DFT results

HfZrTiSe$_6$ [P312]; r²SCAN+D3(BJ); V/N: 24.2 Å³ per atom
Ga$_3$AlN$_2$P$_2$ [Cm], uniaxial strain ε = +0.75% along [010]; AM05; V/N: 15.4 Å³ per atom
TiAs$_2$O$_6$H$_2$ [P-3]; SevenNet-0+D3(BJ) (machine-learned potential); V/N: 13.1 Å³ per atom
As$_2$SSe$_2$ [R-3m]; r²SCAN+D4; V/N: 22.2 Å³ per atom
calcite-type LuBO$_3$; GGA-PBEsol; V/N: 11.2 Å³ per atom [measured: volume = 11.31 Å³/atom (diffraction)]
Ir$_2$PtNi [I-4m2]; vdW-DF-cx; V/N: 13.6 Å³ per atom
BaAlF$_6$ [Fm-3m]; HSEsol; V/N: 20.6 Å³ per atom
ZrGe [P63/mmc]; GGA-PBEsol; V/N: 20.8 Å³ per atom
VIr$_2$Zn [P4/mmm], at 4 GPa; PET-MAD-S 1.6 (machine-learned potential); V/N: 13.5 Å³ per atom
Föppl-structure LiO, under biaxial strain of +1% in the (11-20) plane; GGA-PBEsol; V/N: 8.1 Å³ per atom [measured: unstrained LiO (P63/mmc): volume = 8.37 Å³/atom (diffraction)]
In$_2$Al$_2$AsSb$_3$ [P-4m2]; r²SCAN+SOC; V/N: 30.5 Å³ per atom
wurtzite InAs [P6$_3$mc], uniaxial strain ε = -1% along [11-20]; HISS; V/N: 27.7 Å³ per atom [measured: unstrained InAs (F-43m): volume = 27.79 Å³/atom (diffraction)]
YCuSi [P-6m2]; SevenNet-l3i5 (machine-learned potential); V/N: 19.0 Å³ per atom [measured: YCuSi (P63/mmc): volume = 18.49 Å³/atom (diffraction)]
TaGe2 [I4/mmm]; r²SCAN; V/N: 16.1 Å³ per atom [measured: TaGe2 (P6222): volume = 15.79 Å³/atom (diffraction)]
La3In2Ga [P-3m1]; GGA-PBEsol; V/N: 28.2 Å³ per atom
Ta$_8$MnMo [P-1], at 2.5 GPa; HSE; V/N: 16.9 Å³ per atom